We ran EAM (force field) on ZrW2 (Fd-3m) (+0.75% biaxial strain in the (001) plane) and found that its E(ε) − E(0) is 2.325 meV/atom and its direction-averaged in-plane stress σip (positive for tension) is 2.654 GPa.

When S (Pmma, orthorhombic) is calculated with PBE+D3(BJ), the near-Fermi-level density of states (DOS, window half-width ≈ 0.4 eV) is 0.429 states/eV per atom.

We ran DFT-PBE on baddeleyite-type TiO2 (P21/c, monoclinic) (remark: doubtful) and found that its conduction-band effective mass is 2.34 mₑ. Experimentally, TiO2 (anatase, I41/amd) has an electron mass of 1 m_e (approximate).

We ran revPBE on YLuO3 (P3m1) and found that its formation enthalpy is -3.49 eV/atom.

When Ge2HfSnO6 (I4/m, tetragonal) is calculated with DFT-PBEsol, the density ρ is 7.139 g cm⁻³, the average nearest-neighbor distance ⟨dNN⟩ is 2.118 angstrom, the lattice parameter a is 5.570 angstrom, the length of lattice vector c is 8.075 angstrom and the mean distance between the germanium site and the 12 closest atoms is 2.831 angstrom.

We ran TPSS on ordered Hg0.5Zn0.5Se (P3m1, trigonal) (biaxially strained by -0.8% in the (10-10) plane) and found that its theoretical energy band gap is 0.00 eV.

We ran PET-MAD-S 1.6 (machine-learned potential) on ordered In0.5Sc0.5N (P4/mmm, tetragonal) and found that its V/N is 12.0 Å³ per atom.

We ran DFT-PBEsol on cubic perovskite KMnF3 (Pm-3m) and found that its V/N is 14.6 Å³ per atom. When it is measured, the volume is 14.65 Å³/atom (293 K, diffraction).